Compound & Symmetry & Case & Theory & Theoretical energy band gap [eV] & measured \\
\hline
CaMg2Hf9N3 & P-3m1 & - & DFT-HSE06 & 0.00 & - \\
Ti2MoPd & Fm-3m & (110) surface, 11.0 Å film & DFT-PBEsol & 0.00 & - \\
Hf2RuGe2 & P4/mbm, #127 & (100) slab, 9.6 Å slab & DFT-HSE06 & 0.00 & - \\
In5PAs3Sb & Imm2, #44 & - & DFT-HSE06 & 0.31 & - \\
HfIrGe & P63mc, #186 & (11-20) slab, 10.6 Å slab & r²SCAN+SOC & 0.00 & bulk HfIrGe (Pnma): band gap 0 eV (a metal, no gap) \\
IrPtSi & F-43m, #216 & (110) slab, 6.0 Å slab & HISS+SOC & 0.00 & - \\
SrAg2GaS4 & I-42m, #121 & (100) slab, 13.5 Å slab & HISS & 0.00 & - \\
MgHf4Zn5 & P4/mmm & (110) surface, 6.9 Å film & optPBE-vdW & 0.00 & - \\
HfTaSi & - & film with its surfaces parallel to the (001) planes, thickness t ≈ 7 Å (ordered-cell indices), Zr substitution at the outermost Hf sites & TM & 0.00 & - \\
calcium scandate (CaSc2O4) & Cmcm, #63 & - & DFT-HSE06 & 4.52 & - \\
Ti4AuIn3 & P4/mmm, #123 & (110) slab, 6.2 Å slab & DFT (LDA) & 0.00 & - \\
NaAlSe2 & I4/mcm, #140 & - & DFT-PBEsol & 2.23 & - \\